Computed values

Q: What does PBE give for RuIrSi4 (space group R-3m) (remark: doubtful: it includes the strain energy of another functional's geometry)?
A: The formation energy is -0.4 eV/atom.

Q: What does PBE give for VHfS4 (space group P21/c)?
A: The net magnetic moment is 0.2 μB/atom.

Q: What does r2SCAN+rVV10 give for HfZrGe2O8 (space group Pmmm)?
A: The volume is 11 Å³/atom.

Task: estimate the GW (G₀W₀@PBE) result for zinc-blende cadmium selenide.
Answer: calculated band gap 1.3 eV
Experiment gives it a band gap of 1.7 eV (sphalerite, 300 K, direct).

Q: What does PBE give for TiZrBa2O6 (space group Pmm2) ((010) in-plane biaxial strain of +0.5%)?
A: The longest distance from Ti to its first shell of neighbours is 2.088 Å and the strain normal to the (010) plane is -0.313 %.

Task: estimate the PET-OMat-S (machine-learned potential) result for wurtzite cadmium telluride (input structure: wurtzite (B4)).
Answer: volume 36 Å³/atom
When CdTe (F-43m) is measured, the volume is 34.01 Å³/atom (diffraction).

Task: estimate the rev-vdW-DF2 result for GeGa2Te4 (space group R-3m) ((0001) in-plane biaxial strain of +0.8%) (remark: doubtful).
Answer: energy relative to the unstrained cell 0.834 meV/atom

Q: What does r2SCAN+D3(BJ) give for Be3Cd3SSe5 (space group P3m1)?
A: The calculated smallest direct gap is 1.599 eV.